| crystal | space group | case | functional | remark | net magnetic moment [μB per atom] | experimental value |
|---|---|---|---|---|---|---|
| F7HfInMn | Cmcm | - | DFT-r2SCAN | - | 0.50 | - |
| Hf3ReS4Se4 | P3m1 | at p = 4 GPa | DFT (LDA) | - | 0.00 | - |
| F11NaTiV2 | C2/m | - | PBE+U | - | 0.00 | - |
| GdOF (gadolinium oxide fluoride) | R-3m | - | DFT-PBEsol | - | 2.33 | - |
| Y5Fe2Co3Ga | Cmcm | - | DFT-PBE | - | 0.31 | - |
| La2NiO6Sn | P2_1/c | +0.5% (001) biaxial strain | DFT-PBE | - | 0.20 | - |
| CoHfNiSi2 | I-4m2 | -0.5% uniaxial strain parallel to [110] | DFT-PBEsol | - | 0.05 | - |
| Zr2Fe3Ga | P63/mmc | - | WC | - | 0.60 | - |
| CoMnPd2 | Pmmm | lattice fixed to that of MnCoNi2 | DFT-PBEsol | - | 0.00 | - |
| MnPtGa | P63/mmc | -0.5% uniaxial strain along [1-100] | DFT-PBEsol | - | 1.13 | unstrained MnPtGa (Ni2In type, P63/mmc): saturation moment per atom = 0.8767 μB (powder, 4 K, VSM magnetometry) |
| BiFeO3 (bismuth iron oxide) | R3m | at p = 12 GPa | DFT-r2SCAN | doubtful | 0.69 | BiFeO3 (perovskite): saturation moment per atom = 0.01 μB (in a saturating field, 5 K, weak ferromagnetism of canted antiferromagnet, epitaxial film, SQUID magnetometry) |
| Ca2VSeO6 | I4/m | - | DFT-r2SCAN | - | 0.00 | - |